rev-vdW-DF2 predicts that hexagonal GeSb4Te7 has a cell volume per atom of 32 Å^3/atom.
LDA gives orthorhombic Ag6InSn in Pmm2 (under biaxial strain of +1% in the (100) plane) a cell volume per atom of 18 Å^3/atom.
LDA predicts that tetragonal Ba2ScTaO6 in P4/mmm has a cell volume per atom of 14 Å^3/atom.
LDA predicts that monoclinic HfSSe in P21/m (-1.6% axial strain in the [001] direction) has a cell volume per atom of 22 Å^3/atom.
PBE+D3(BJ) predicts that hexagonal WReS2Te2 in P-6m2 has a cell volume per atom of 21 Å^3/atom.
PET-OMAD-S (machine-learned potential) gives monoclinic Hf2VC3 in C2/m (-2% axial strain in the [010] direction) a cell volume per atom of 11 Å^3/atom.
CHGNet 0.3.0 (machine-learned potential) predicts that monoclinic Hg4S3Te in Cm (pressurized to 4 GPa) (remark: doubtful: it relaxed to a cell whose proportions differ from the given one's by over 8%) has a cell volume per atom of 26 Å^3/atom.
PBE predicts that orthorhombic AgCuAu2Sn2 in Immm (under biaxial strain of -2% in the (010) plane) has a cell volume per atom of 20 Å^3/atom.
PBEsol predicts that MoWCO in P3m1 has a cell volume per atom of 12 Å^3/atom.
PET-OMat-S (machine-learned potential) gives tetragonal SiGe in I-4m2 a cell volume per atom of 17 Å^3/atom.
PET-OMat-S (machine-learned potential) gives hexagonal Hf3Ru3BiAsP in P-6 (pressurized to 2.5 GPa) a cell volume per atom of 17 Å^3/atom.
PET-OMAD-S (machine-learned potential) predicts that CdHgSe2 in P3m1 (+2.4% uniaxial strain along [1-100]) has a cell volume per atom of 29 Å^3/atom.
PBEsol predicts that tetragonal CdHg4Se5 in I-4m2 has a cell volume per atom of 30 Å^3/atom.
PBE gives Cs2PbCl3I3 in R3m a cell volume per atom of 44 Å^3/atom.
PBEsol predicts that ferroelectric NaNO2 (+0.8% axial strain in the [001] direction) has a cell volume per atom of 13 Å^3/atom. Experimentally, unstrained NaNO2 (Imm2) has a volume of 13.92 Å³/atom (diffraction).
PBE predicts that orthorhombic AuTe2Cl in Cmcm (pressurized to 2 GPa) has a cell volume per atom of 27 Å^3/atom. Experimentally, AuTe2Cl (Cmcm) at ambient pressure has a volume of 26.16 Å³/atom (diffraction).
SevenNet-l3i5 (machine-learned potential) predicts that trigonal CoAg in P3m1 (under biaxial strain of -1% in the (0001) plane) has a cell volume per atom of 14 Å^3/atom.
PBE predicts that cubic NiS in Fm-3m (+4.5% axial strain in the [111] direction) has a cell volume per atom of 13 Å^3/atom. Measurements on unstrained NiS (R3m) find a volume of 13.96 Å³/atom (diffraction).
LDA predicts that monoclinic Ag2Cu3NiSn2 in Pm has a cell volume per atom of 15 Å^3/atom.
GFN1-xTB (tight binding) gives trigonal WMoSSe3 in P3m1 a cell volume per atom of 19 Å^3/atom.
SevenNet-l3i5 (machine-learned potential) predicts that hexagonal Mg4Ga2O7 in P63/mmc has a cell volume per atom of 12 Å^3/atom.
MACE-MPA-0 (machine-learned potential) predicts that rhombohedral CdMnSe2 in R-3m (under biaxial strain of +1.2% in the (0001) plane) has a cell volume per atom of 22 Å^3/atom.
PET-OMAD-S (machine-learned potential) predicts that PbSi3C2Ge2 in P3m1 has a cell volume per atom of 16 Å^3/atom.
PET-OMat-S (machine-learned potential) gives Cu2FeSSe2 in P3m1 (+2% uniaxial strain along [11-20]) a cell volume per atom of 19 Å^3/atom.
revTPSS predicts that frankdicksonite (BaF2) has a cell volume per atom of 20 Å^3/atom. As measured, it has a volume of 19.86 Å³/atom (diffraction).
rigid-ion Morse (force field) predicts that rhombohedral Mg3Zn2O5 in R-3m (+1.5% axial strain in the [0001] direction) has a cell volume per atom of 9 Å^3/atom.
PBE predicts that orthorhombic NiCuZn2 in Pmmm (under biaxial strain of +2.4% in the (010) plane) has a cell volume per atom of 13 Å^3/atom.
PBEsol predicts that tetragonal Ge2ZrTiO6 in I4mm has a cell volume per atom of 13 Å^3/atom.
PBE+D3(BJ) gives trigonal HfZrNbS6 in P3m1 a cell volume per atom of 20 Å^3/atom.
PBEsol predicts that Ga5SbP4As2 in Cm has a cell volume per atom of 22 Å^3/atom.
PBEsol predicts that triclinic SiO2 in P1 has a cell volume per atom of 17 Å^3/atom. As measured, it has a volume of 14.74 Å³/atom (diffraction).
GFN1-xTB (tight binding) gives rhombohedral Ti8C5 in R-3m (under biaxial strain of -3.6% in the (0001) plane) a cell volume per atom of 11 Å^3/atom.